compound & space group & method & volume [Å³ per atom] & observed \\
\hline
spinel MnFe2O4 & Fd-3m & rVV10 & 11 & volume 10.96 Å³/atom (diffraction) \\